Computed values

crystal  symmetry  functional  calculated E_gap [eV]  experiment
ordered Mg₀.₅Zn₀.₅SnAs₂  I4̄  hybrid DFT (HSE06)  1.0  -
CaZr₂O₅  Cmcm  hybrid DFT (HSE06)  6.0  -
RuSi31  Cm  DFT (r2SCAN)  1.0  -
Hf₂Ni₇  C2/m  DFT (r2SCAN)  0.0  -
Sr₂LaPt  Pnma  DFT (r2SCAN)  0.0  -
Cu₄HfTe₄  I4̄2m  DFT (r2SCAN)  1.4  -
GeO  P212121  hybrid DFT (HSE06)  1.7  -
ordered PbZr₀.₆₂₅Ti₀.₃₇₅O₃  Pm  DFT (r2SCAN)  3.0  -
ordered CdGeSb₀.₅P₁.₅  C2  G0W0 with spin-orbit coupling  1.0  -
CaMg₁₅Zn₁₆S₃₂  I4̄m2  r2SCANh  3.8  -
Ba3Lu4O9  R3  hybrid DFT (HSE06)  5.0  band gap 5.64 eV (powder, diffuse reflectance)
chalcopyrite MgSnP₂  -  hybrid DFT (HSE06)  2.1  -
Sc2Ni3Si4  Cmce  DFT (r2SCAN)  0.0  -
CaFe2O4-type strontium scandate  -  hybrid DFT (HSE06)  5.2  -
Ca₁₆Mg₇MnBi₁₆  P1  hybrid DFT (HSE06)  0.7  -
FeHf₇Zr₈O₃₂  I4̄2m  DFT (r2SCAN)  1.1  -
ordered CdGe₀.₅Si₀.₅P₂  I4̄  hybrid DFT (HSE06)  2.0  -
Ra₃Zr₂O₇  I4/mmm  hybrid DFT (HSE06)  4.7  -
chalcopyrite cadmium tin arsenide  -  r2SCAN+rVV10  0.0  band gap 0.26 eV
ZnIn₃AsSe₄  P1  G0W0 with spin-orbit coupling  1.8  -
Ba2MgB6O12  R-3  hybrid DFT (HSE06)  7.3  optical gap 6.97 eV (single crystal, UV transmission cut-off)
PtC2O4N3H8Cl2  P-1  hybrid DFT (HSE06)  4.2  -
CdGa₆Te₁₀  C2  hybrid DFT (HSE06)  1.4  -
zirconium monosilicide (ZrSi)  Fm3̄m  DFT (r2SCAN)  0.0  ZrSi (B27, Pnma): band gap 0 eV (metallic, no gap)
TlSbO3  R-3  DFT (r2SCAN)  3.0  -
Li₂₄Nb₇VO₃₂  R3m  hybrid DFT (HSE06)  4.5  -
ordered SrHgSe₀.₁₂₅S₁.₈₇₅  P1  DFT (r2SCAN)  2.3  -
chalcopyrite TlCuS2  I-42d  HSE06 with spin-orbit coupling  0.0  -
Ba₈La₁₅RhO₃₂  R3̄m  hybrid DFT (HSE06)  3.7  -
Ag₂ZnSiO₄  Pc  r2SCANh  1.9  -
Ag₂CdO₄  I4₁/a  hybrid DFT (HSE06)  2.1  -
LaPt₃As  P4/nmm  DFT (r2SCAN)  0.0  -